According to r2SCAN meta-GGA, Au2O3 (gold(III) oxide) (space group Fdd2) has a distance to the next valence band of 0.10 eV.

At the r²SCAN+rVV10 level, VS2 (vanadium disulfide) (space group R-3m) shows a magnetisation of 0.21 T and a spin polarisation at Fermi level of 40 %.

At the r²SCAN+rVV10 level, Na2SrNpBr8 (space group P2/m) shows a volume of 33 Å³ per atom.

At the r2SCAN meta-GGA level, AgRhF7 (space group Pnma) shows an energy above hull of 0.0 meV/atom, a cohesive energy of 3.10 eV/atom and a density of 4.15 g/cm³.

According to r²SCAN+rVV10, C10H18N4O6 (space group P-1) has a mean Bader charge (C) of 0.88 e, a mean Bader charge (H) of 0.22 e, a mean Bader charge (O) of -1.27 e and a mean Bader charge (N) of -1.28 e.

According to r²SCAN+rVV10, XeTe4O4F20 (space group P-1) has an electrons per atom (filled shells, O 2p) of 4.8, a band centre from the valence band top (filled shells, O 2p) of -1.88 eV, an electrons per atom (filled shells, F 2p) of 5.5 and a band centre from the valence band top (filled shells, F 2p) of -2.95 eV.

According to r²SCAN+U, Ra2FeSbO6 (space group Fm-3m) has a net moment of 0.0 μB per atom.

At the r2SCAN meta-GGA level, NbV5Ir2 (space group P-4m2) (remark: metallic, and in good metals electrons carry most of the heat) shows a bulk over shear modulus of 1.98, a longitudinal sound speed of 6.23 km/s, a transverse sound speed of 3.42 km/s, a mean sound speed of 3.82 km/s, a Debye temperature of 470 K and a minimum lattice thermal conductivity of 1.2 W/(m K).

According to r2SCAN meta-GGA, ZrNb2Ga2 (space group P4/mbm) has a mean interband ε2 from 800 to 2500 nm of 25.

According to HSE06 hybrid DFT, Sr2SnO4 (space group Pbam) has a computed least direct gap of 4.21 eV, a computed band gap with spin-orbit coupling of 4.12 eV and a computed least direct gap with spin-orbit coupling of 4.20 eV. In experiments on Sr2SnO4 (Cmce), the optical gap is 4.6 eV (roughly, at an unstated temperature, by optical absorption).

At the r2SCAN meta-GGA level, MnRuAs (space group Pnma) shows a largest spin moment within a sphere of 3.96 μB and a best other order less best altermagnet of -62 meV per magnetic atom.

At the r²SCAN+U+rVV10 level, TlSnVBr6 (space group P312) shows an electrons per atom (filled shells, Tl 6s) of 2.0, a band centre from the valence band top (filled shells, Tl 6s) of -4.14 eV, an electrons per atom (filled shells, Tl 6p) of 0.8, an electrons per atom (filled shells, Sn 5s) of 1.7, a band centre from the valence band top (filled shells, Sn 5s) of -5.76 eV and an electrons per atom (filled shells, Sn 5p) of 1.6.

At the r²SCAN+U level, Ca2NpO5 (space group C2/c) shows a mean Bader basin volume (Ca) of 12.5 Å³, a mean Bader basin volume (Np) of 14.1 Å³ and a mean Bader basin volume (O) of 16.2 Å³.

According to r2SCAN meta-GGA, MoRh6Ir2 (space group C2/m) has an energy of formation of -0.1 eV per atom.

According to r²SCAN+U, K4AgNp3O12 (space group Im-3m) has a nearest neighbours (Np–O) of 1.92 Å, a nearest neighbours (Ag–O) of 2.34 Å and a nearest neighbours (K–O) of 3.01 Å.

At the r²SCAN with spin–orbit coupling level, Tl2InBr5 (space group I4mm) shows a r2SCAN gap with the coupling of 2.86 eV.

At the r2SCAN meta-GGA level, K3LuF6 (space group C2/m) shows an electrons per atom (filled shells, K 3p) of 6.0, a band centre from the valence band top (filled shells, K 3p) of -10.49 eV, an electrons per atom (filled shells, Lu 5d) of 1.0, a band centre from the valence band top (filled shells, Lu 5d) of -2.44 eV, an electrons per atom (filled shells, Lu 4f) of 14 and a band centre from the valence band top (filled shells, Lu 4f) of -0.26 eV.

At the r²SCAN with spin–orbit coupling level, Ca3AsP (space group P2_1/c) shows a valence spin splitting of 0.00 meV, a valence spin splitting coefficient α of 0.00 eV Å, a conduction spin splitting of 0.00 meV and a conduction spin splitting coefficient α of 0.00 eV Å.

At the r²SCAN with spin–orbit coupling level, RbNa3Pa4O12 (space group Im-3) shows a valence spin splitting of 0.00 meV, a valence spin splitting coefficient α of 0.00 eV Å, a conduction spin splitting of 0.00 meV and a conduction spin splitting coefficient α of 0.00 eV Å.

According to r²SCAN+rVV10, Ba3InP3 (space group Cmce) has an electron mass (along c) of 0.45 m_e, an electron mass (along b) of 0.79 m_e and an electron mass (along a) of 0.85 m_e.

At the r2SCAN meta-GGA level, Cr2NiIr (space group P4/mmm) shows a states at the Fermi level per eV per atom of its element (Cr 3d) of 0.70, a states at the Fermi level per eV per atom of its element (Ni 3d) of 0.38 and a states at the Fermi level per eV per atom of its element (Ir 5d) of 0.60.

At the r2SCAN meta-GGA level, HoB2C2 (space group P4/mbm) shows an interband ε2 (0.5 eV) of 18, an interband ε2 (0.75 eV) of 15, an interband ε2 (1 eV) of 4.8, an interband ε2 (1.25 eV) of 2.3, an interband ε2 (1.5 eV) of 1.3 and an interband ε2 (2 eV) of 5.8.

According to r2SCAN meta-GGA, SrCa2SbO6 (space group P1) has a nearest neighbours (Sb–O) of 1.96 Å, a nearest neighbours (Ca–O) of 2.26 Å and a nearest neighbours (Sr–O) of 2.39 Å.

At the HSE06 hybrid DFT level, RbK2AmV2O8 (space group P-3m1) shows a computed band gap of 3.1 eV.

At the HSE06 hybrid DFT level, C20H26N4O6 (space group P-1) shows a computed least direct gap of 4.62 eV and a computed band gap with spin-orbit coupling of 4.59 eV.

At the r²SCAN+U level, Sr3LaMn4O12 (space group Im-3m) shows a mean Bader charge (Sr) of 1.63 e, a mean Bader charge (La) of 2.17 e, a mean Bader charge (Mn) of 1.97 e and a mean Bader charge (O) of -1.24 e.

According to r²SCAN+U, Rb2KFeOF5 (space group I4mm) has an electron mass (in the ab plane) of 5.0 m_e and an electron mass (along c) of 1.4 m_e.

At the r2SCAN meta-GGA level, Rb2Cd2PoO6 (space group C2/m) shows a mean Bader charge (Rb) of 0.86 e, a mean Bader charge (Cd) of 1.28 e, a mean Bader charge (Po) of 2.90 e and a mean Bader charge (O) of -1.20 e.

At the r2SCAN meta-GGA level, TiCu6Zn5 (space group Cmmm) shows a resistivity times mean free path along worst axis of 27.1 ×10⁻¹⁶ Ω m².

At the r2SCAN meta-GGA level, CrIr5P (space group P4/mmm) shows a reflectance (450 nm) of 58 %, a reflectance (550 nm) of 56 %, a reflectance (633 nm) of 63 % and a reflectance (650 nm) of 64 %.

At the r²SCAN+U shifted to the HSE06 gap level, Tl3Fe2PaO6 (space group P-3m1) shows a refractive index at long wavelengths of 2.33, an electronic permittivity of 5.42, a refractive index at 589 nm of 2.63, a birefringence at long wavelengths of 0.336, a birefringence at 589 nm of 0.719 and an onset of direct absorption at 1 per μm of 2.52 eV.

According to r2SCAN meta-GGA, TiTa4Nb (space group P-3m1) has a wavelength (dip in reflectance) of 540 nm and a reflectance (dip in reflectance) of 38 %.